Calculated properties

* SnAlMo₁₀ (C2/m): PET-MAD-S 1.6 (machine-learned potential) K0 187 GPa
* AgRhWV (Pmmm): DFT (PBEsol) frequency of the lowest Γ-point optical mode (negative values denote imaginary frequencies) 93.35 cm^-1
* Ir2Cu2Ni (C2/m): r²SCAN+SOC mean density of states in a window of roughly ±0.2 eV centred on EF 0.845 states/eV per atom, largest local magnetic moment (spin contribution) 0.454 μ_B, largest orbital moment magnitude on any atom 0.043 μ_B
* Zr₃Zn (Pmmn), in the unit cell of MgZr₃: DFT (PBEsol) mean density of states in a window of roughly ±0.2 eV centred on EF 1.005 states/eV per atom
* ZnHOF (Pmn2₁): r²SCAN+D3(BJ)-ATM frequency of the lowest Γ-point optical mode (negative values denote imaginary frequencies) 100.5 cm^-1, ⟨ε∞⟩ 2.826, polarization-averaged long-wavelength refractive index 1.681
* NiPt (R-3m): PBEsol+SOC mean density of states in a window of roughly ±0.2 eV centred on EF 1.606 states/eV per atom, largest local magnetic moment (spin contribution) 0.744 μ_B, largest orbital moment magnitude on any atom 0.069 μ_B [expt.: Ni0.5Pt0.5 (alloy, Fm-3m): ordered moment 0.28 μB (for Ni, magnetic diffuse neutron scattering)]
* BaMgPH (P3m1): DFT (PBEsol) static εr 15.8
* Cs2RuClBr5 (I4mm): PET-OMat-S (machine-learned potential) modulus of rigidity (Hill average) 5.09 GPa, Young's modulus (Voigt–Reuss–Hill average) 12.65 GPa, elastic tensor component C11 15.33 GPa, elastic tensor component C12 2.64 GPa, elastic tensor component C13 5.86 GPa, elastic tensor component C33 14.16 GPa
* Cs2HgBr (Cmcm): r²SCAN+SOC heat of formation -1.18 eV atom⁻¹
* AlBNP (Pmm2), -1% biaxial strain in the (010) plane: r2SCAN meta-GGA atomic volume 11.0 Å³ per atom
* Al₂InP₂As (P3m1): DFT (PBEsol) frequency of the lowest Γ-point optical mode (negative values denote imaginary frequencies) 53.32 cm^-1
* Zr4CO (P2/m): r2SCAN meta-GGA mean density of states in a window of roughly ±0.2 eV centred on EF 0.850 states/eV per atom, modulus of rigidity (Hill average) 53.96 GPa, Young's modulus (Voigt–Reuss–Hill average) 144.1 GPa, Poisson's ratio (Voigt–Reuss–Hill average) 0.335, longitudinal sound speed in the polycrystalline material 5.777 km/s, transverse sound velocity vt of the polycrystalline aggregate 2.877 km/s
* Be2SSe (I-42d), +1.6% uniaxial strain along [100], other dimensions held: r2SCAN meta-GGA ΔE vs. the undeformed cell 1.757 meV per atom, tension-positive uniaxial stress 2.332 GPa
* Pb₂Fe (P4₂/mnm): DFT (PBEsol) (remark: not the ground state) frequency of the lowest Γ-point optical mode (negative values denote imaginary frequencies) 20.95 cm^-1
* Pb3SnO6 (R-3): r2SCAN meta-GGA (remark: without LO-TO splitting) top zone-centre optical mode 667 cm^-1
* AlBa₂GeP (P2₁/m): HSE06 hybrid DFT theoretical smallest valence-to-conduction band gap at the same k-point 0.307 eV